Within r2SCAN meta-GGA, RbK7ZnSn [#156] is found to have a r2SCAN resistivity of a square wire of width 8 nm at 300 K of 23.4 μΩ·cm. Within r2SCAN meta-GGA, Li3VO4 [#121] (temperature: 900, carriers: electrons, doping: 19) is found to have an electron mobility μe at 900 K along the second-highest-mobility axis (AMSET) of 0 cm²/(V s), a fraction of electron scattering due to polar phonons in the pure crystal at 900 K of 74 %, an electron mobility at n = 10¹⁹ cm⁻³ and 900 K (AMSET) of 0 cm²/(V s), a σ (AMSET, ne = 10¹⁹ cm⁻³, T = 900 K) of 0.00 S/cm, a maximum n-type thermoelectric figure of merit at 900 K for an assumed κL of 0.06 and a conduction-band deformation potential of 1.2 eV. Li5Zn4 [#164] was studied in r2SCAN meta-GGA, where its atomic volume equals 15 Å³ per atom. Within DFT (PBEsol), LiCoGe [#129] is found to have a bulk resistivity at room temperature of 20 μΩ·cm. Within r2SCAN meta-GGA, InTaSeS [#156] is found to have an atomic volume of 22 Å³ per atom. Sr3NiC6 [#176] was studied in r2SCAN meta-GGA, where its ρ equals 3.32 g/cc, its energy relative to the most stable decomposition products equals -12 meV atom⁻¹ and its E_coh per atom equals 5.74 eV per atom. Li3Be2I7 [#12] was studied in r2SCAN+rVV10, where its atomic volume equals 31 Å³ per atom. Within r2SCAN, for one domain at 0 K, wurtzite LiF is found to have an absolute value of the piezoelectric charge constant d33 along the c axis of 30.9 pC/N. Within r2SCAN+rVV10, Rb3InGaP3 [#174] is found to have a magnetic moment per atom of 0.0 μ_B/atom. Within DD-RSH-CAM with spin-orbit coupling, rock-salt NaI is found to have a computed band-gap energy of 5.9 eV. Measurements on it find a band gap of 5.9 eV (at an uncertain temperature). Within r2SCAN+rVV10, Rb4P21I [#63] is found to have a max. Brillouin FOM (n⁷p²/ρv) of 1965 10⁻⁹ m² s/kg, a pressure derivative of the average refractive index (dn/dP) of 81.95 10⁻³ per GPa, a maximum stress-optic coefficient of 47.75 per TPa and a maximum acousto-optical figure of merit n⁶p²/(ρv³) for longitudinal sound waves of 286.3 10⁻¹⁵ s³/kg. Within r2SCAN+rVV10, La2SeI [#166] is found to have a ρ of 6.46 g/cc, an energy relative to the most stable decomposition products of 52 meV atom⁻¹, an E_coh per atom of 4.88 eV per atom and a D(EF) of 0.80 per eV per atom.